First-principles data

When NaWSi2 in C2/m is calculated with r2SCAN, the cell volume per atom is 19.5 Å³/atom.

When Ti3NbP5 in P3m1 is calculated with r2SCAN+rVV10, the cell volume per atom is 15.6 Å³/atom.

When CoBTe$_{3}$ in P$\bar{3}$m1, #164 is calculated with r2SCAN+rVV10, the cell volume per atom is 22.2 Å³/atom.

When tin carbide in P$\bar{3}$m1, #164 is calculated with r2SCAN+rVV10, the cell volume per atom is 22.9 Å³/atom.

We ran r2SCAN+U on Ruddlesden–Popper Sr3V2O7 in I4/mmm and found that its cell volume per atom is 12.6 Å³/atom.

We ran r2SCAN on BaCaSn$_{2}$Sb$_{4}$ in P2$_{1}$/m, #11 and found that its cell volume per atom is 34.2 Å³/atom.

We ran r2SCAN on Cr$_{5}$C$_{2}$Se in Cmmm, #65 and found that its cell volume per atom is 12.9 Å³/atom.

When TiTa3N6 in P21/c is calculated with r2SCAN, the cell volume per atom is 10.7 Å³/atom.

We ran r2SCAN on CdZn$_{4}$O$_{5}$ in P3m1, #156 and found that its cell volume per atom is 12.1 Å³/atom.

We ran r2SCAN on CaRuInGe$_{2}$ in I4/mmm, #139 and found that its cell volume per atom is 21.0 Å³/atom.

When Cs$_{6}$TeS in Imm2, #44 is calculated with r2SCAN+rVV10, the cell volume per atom is 61.2 Å³/atom.

When antiperovskite Mn$_{3}$PtN in Pm$\bar{3}$m, #221 is calculated with r2SCAN, the cell volume per atom is 12.7 Å³/atom. In the lab, Mn3PtN (Pm-3m) shows a volume of 12.53 Å³/atom (diffraction).